[rVV10] C2H4O2SSe [Pc], -3% uniaxial strain along [010], other dimensions held: effective mass of electrons = 1.00 mₑ
[PET-OMat-S (machine-learned potential)] NbTiGe₂Si₂ [F222, orthorhombic]: K0 = 143 GPa
[MACE-MPA-0 (machine-learned potential)] silver gallium selenide (AgGaSe₂) [Ama2, orthorhombic]: average volume per atom = 26.2 Å³ per atom [experimental value: AgGaSe2 (I-42d): volume 24.42 Å³/atom (diffraction)]
[PBEsol] Cd₃SSeTe [Imm2, orthorhombic]: calculated bandgap energy = 0.00 eV
[EV93] calcium strontium orthosilicate (SrCaSiO₄) [Cmcm, orthorhombic] (remark: doubtful): hole effective mass mh* harmonically averaged over directions = 1.136 mₑ
[LDA] Al₂In₂SeS₃ [C2/m, monoclinic], C2/m ordering, 60% unlike pairs (remark: doubtful: it includes the strain energy of another functional's geometry): E_rel (reference: Cm ordering, 40% unlike pairs) = -12.93 meV/atom
[PBEsol] TaAu5 [Cmmm]: calculated bandgap energy = 0.00 eV
[PBEsol] hafnium germanate (HfGeO₄) [C2/m, monoclinic]: median energy of optical transitions = 9.082 eV